Compound & Symmetry & Case & Theory & Theoretical band gap [eV] & measured \\
\hline
Au$_3$Sn$_2$Sb$_2$ & C2/m & (1 1 0) facet, 12.1 Å thick & DFT-HSE06 & 0.00 & - \\
BaSF & C2/m & (100) surface, 11.7 Å film & DFT-HSE06 & 2.90 & bulk BaSF (C2/m): band gap = 2.7 eV (optical reflectance) \\
LaIr$_2$GeSi & I4mm & (1 0 0) facet, 8.3 Å thick & DFT-HSE06 & 0.00 & - \\
InGa$_2$Sb$_3$ & C222$_1$ & (0 1 0) facet, 9.4 Å thick & DFT-HSE06 & 0.00 & - \\
Sc$_3$NiGa$_3$Ge$_2$ & P$\bar{6}$2m & (10$\bar{1}$0) facet, 11.4 Å thick & DFT-HSE06 & 0.00 & - \\
Mg2AgInSe4 & Cm & (010) surface, 10.6 Å film & HISS & 2.29 & - \\
MoIr$_2$ & I4$_1$/amd & (0 0 1) facet, 11.5 Å thick & DFT-HSE06 & 0.00 & - \\
RbLiTe & P4/nmm & - & DD-PBE0 & 3.71 & - \\